First-principles data

| Compound | Symmetry | Case | Functional | Remark | Result | measured |
|---|---|---|---|---|---|---|
| BaAlSi | No. 187 | Ga replacing Si (GaSi), 12.5% Ga doping | DFT-r2SCAN | - | a 4.326 Å; c lattice constant 5.202 Å; average distance from the dopant site to its 3 nearest neighbors 2.495 Å; relative variation of the volume per atom 0.932 % | - |
| In3GaAs2Sb2 | Pm | Sn substituting for Sb (4-fold site), 12.5% Sn | DFT-r2SCAN | - | a 6.234 Å; b lattice parameter 5.645 Å; c lattice constant 6.336 Å; average distance from the dopant site to its 4 nearest neighbors 2.887 Å; relative variation of the volume per atom -0.236 % | - |
| Sr2TiNbO6 | P4/mmm | - | DFT-PBEsol | - | a 3.963 Å; c lattice constant 7.919 Å; density 5.502 g/cc; mean NN distance 2.123 Å; mean bond length at the Nb site for 6-fold coordination 1.985 Å | - |
| PbSb2O6-type strontium metaantimonate | No. 162 | - | DFT-PBEsol | - | a 5.304 Å; c lattice constant 5.378 Å | a = 5.272, c = 5.366 Å |
| TaNbS₃Se | No. 156 | - | PBE+D3(BJ) | - | a 3.333 Å; c lattice constant 12.13 Å | - |
| titanium monosilicide (TiSi) | No. 65 | - | DFT-PBE | - | a 3.657 Å; b lattice parameter 4.189 Å; c lattice constant 3.811 Å | - |
| germanium carbide (GeC) | No. 8 | - | DFT-r2SCAN | - | a 5.590 Å; b lattice parameter 3.228 Å; c lattice constant 13.35 Å | - |
| germanium(II) telluride (GeTe) | - | two-dimensional crystal | DFT-PBE | - | a 4.225 Å; b lattice parameter 4.375 Å; mean NN distance 2.727 Å; geometric thickness (center to center of the outermost atoms) 3.057 Å; mean bond length at the Te site for 3-fold coordination 2.824 Å | - |
| CoNiSi₄ | No. 59 | Al replacing Si (AlSi) (10-fold site), 1 in every 16 substituted | DFT-PBEsol | - | a 3.789 Å; b lattice parameter 5.360 Å; c lattice constant 7.542 Å; average distance from the dopant site to its 10 nearest neighbors 2.545 Å; relative variation of the volume per atom 0.942 % | - |
| Ti₂GaAl | No. 47 | - | DFT-PBEsol | - | a 2.799 Å; b lattice parameter 3.976 Å; c lattice constant 5.538 Å; density 5.185 g/cc; mean NN distance 2.760 Å; shortest interatomic distance 2.751 Å | - |
| iron monoselenide (FeSe) | No. 129 | - | rev-vdW-DF2 | doubtful: a missing or small moment may come from starting with too little spin, or none | a 3.643 Å; c lattice constant 5.472 Å | a = 3.771, c = 5.523 Å (tetragonal PbO/PbFCl type, powder XRD) |
| InGa₂Al₂As₅ | No. 160 | Sn replacing As (SnAs) (next to 4 Al), 1 in every 20 substituted | DFT-PBEsol | - | a 4.076 Å; c lattice constant 50.30 Å; average distance from the dopant site to its 4 nearest neighbors 2.613 Å; relative variation of the volume per atom 1.389 % | - |
| Ge₅SiN₈ | No. 6 | - | DFT-PBE | - | a 8.034 Å; b lattice parameter 3.079 Å; c lattice constant 8.048 Å | - |
| TiZrCN | No. 99 | Cl replacing C (ClC) (next to 5 Ti and 1 Zr), 1 in every 8 substituted | DFT-r2SCAN | - | a 3.214 Å; c lattice constant 9.028 Å; average distance from the dopant site to its 6 nearest neighbors 2.477 Å; relative variation of the volume per atom 2.752 % | - |
| zirconium oxide sulfide (ZrOS) | No. 198 | N replacing O (NO), 25% N doping | DFT (LDA) | - | a 5.648 Å; average distance from the dopant site to its 3 nearest neighbors 2.062 Å; relative variation of the volume per atom 0.243 % | - |
| CoPtCu | No. 156 | - | DFT-PBEsol | - | a 2.639 Å; c lattice constant 6.266 Å | - |
| MgZnSn2O6 | Pmc21 | - | DFT-PBE | - | a 7.889 Å; b lattice parameter 5.349 Å; c lattice constant 5.418 Å; density 6.146 g/cc; mean NN distance 2.046 Å; mean bond length at the Zn site for 4-fold coordination 2.048 Å | - |
| aluminium nitride (AlN) | No. 216 | Se replacing N (SeN), 1 in every 27 substituted | DFT-PBE | - | a 4.448 Å; average distance from the dopant site to its 4 nearest neighbors 2.288 Å; relative variation of the volume per atom 3.063 % | - |
| tetraindium triselenide (In₄Se₃) | No. 58 | - | DFT (LDA) | - | a 12.12 Å; b lattice parameter 14.70 Å; c lattice constant 4.093 Å; density 6.343 g/cc; mean NN distance 2.692 Å; mean bond length at the Se site for 3-fold coordination 2.711 Å | a = 15.287, b = 12.306, c = 4.08 Å (powder X-ray diffraction, on the paper's own axes) |
| Zn₅S₄Se | No. 160 | - | DFT-PBE | - | a 3.892 Å; c lattice constant 47.68 Å; density 4.255 g/cc; mean NN distance 2.367 Å; shortest interatomic distance 2.350 Å | - |
| ferrite (elemental iron) | - | Cu substitutional (CuFe), 1 in every 32 substituted | DFT-PBE | - | a 2.836 Å; average distance from the dopant site to its 8 nearest neighbors 2.475 Å; relative variation of the volume per atom 0.585 % | - |
| GeBi₂Te₄ | No. 160 | Si replacing Bi (SiBi) (site 2 of 2), 1 in every 8 substituted | rev-vdW-DF2 | - | a 4.297 Å; c lattice constant 41.71 Å; average distance from the dopant site to its 6 nearest neighbors 2.992 Å; relative variation of the volume per atom -2.403 % | - |
| CoNi₃Si₈ | No. 123 | Fe replacing Ni (FeNi) (site 1 of 2), 1 in every 12 substituted | DFT-PBE | - | a 3.815 Å; c lattice constant 10.81 Å; average distance from the dopant site to its 8 nearest neighbors 2.313 Å; relative variation of the volume per atom -0.640 % | - |
| ZrTiSe₄ | No. 10 | - | PBE+D3(BJ) | - | a 5.930 Å; b lattice parameter 3.613 Å; c lattice constant 6.267 Å | - |
| Sn₂Ge₃ | No. 8 | Sb replacing Ge (SbGe) (site 5 of 6), 5.56% Sb doping | DFT-PBEsol | - | a 14.22 Å; b lattice parameter 4.304 Å; c lattice constant 10.49 Å; average distance from the dopant site to its 4 nearest neighbors 2.833 Å; relative variation of the volume per atom 2.191 % | - |
| Mo4Se3Te5 | Cm | As substituting for Te (site 3 of 5), 10% As | rVV10 | - | a 27.98 Å; b lattice parameter 3.502 Å; c lattice constant 6.067 Å; average distance from the dopant site to its 3 nearest neighbors 2.563 Å; relative variation of the volume per atom -2.073 % | - |
| Cd₃Se₂Te | No. 36 | - | DFT-r2SCAN | - | a 13.31 Å; b lattice parameter 7.675 Å; c lattice constant 7.249 Å | - |
| BaSrPd₄As₄ | No. 12 | Si replacing As (SiAs) (site 1 of 2), 1 in every 12 substituted | DFT-PBE | - | a 11.30 Å; b lattice parameter 4.485 Å; c lattice constant 8.985 Å; average distance from the dopant site to its 5 nearest neighbors 2.448 Å; relative variation of the volume per atom -0.671 % | - |
| 1T-SnSe2 | P-3m1 | - | PBE+D3(BJ) | - | a 3.835 Å; c lattice constant 5.998 Å; density 6.015 g/cc; mean NN distance 2.727 Å; mean spacing of neighbouring layers 5.998 Å | a = 3.811, c = 6.137 Å (powder X-ray diffraction), density = 6.01 g/cm³ (trigonal) |
| HfSnS₃Se | No. 156 | - | PBE+D3(BJ) | - | a 3.671 Å; c lattice constant 11.75 Å | - |
| RuSi₂ | No. 225 | - | DFT-PBEsol | - | a 5.629 Å; density 5.857 g/cc; mean NN distance 2.437 Å; mean bond length at the Ru site for 8-fold coordination 2.437 Å | - |
| Mg₂HgZnTe₄ | No. 160 | - | DFT-PBE | - | a 4.568 Å; c lattice constant 44.88 Å; density 5.068 g/cc; mean NN distance 2.777 Å; shortest interatomic distance 2.691 Å | - |